Calculated properties

When NbCu7 (Fm-3m) is calculated with DFT-r2SCAN, the mean atomic volume is 13 Å3/atom.
We ran MACE-MPA-0+D3(BJ) (machine-learned potential) on triclinic C6H16O14 (P-1, no. 2) and found that its mean atomic volume is 8 Å3/atom. In the lab, it shows a volume of 7.50 Å³/atom (295 K, diffraction).
When rhombohedral Cu3Ni2AgIn2 (R3m, no. 160) is calculated with DFT-r2SCAN, the mean atomic volume is 14 Å3/atom.
We ran SevenNet-0 (machine-learned potential) on VCoGe2 (P4/nmm) (remark: doubtful: it relaxed to a cell whose proportions differ from the given one's by over 8%) and found that its mean atomic volume is 14 Å3/atom.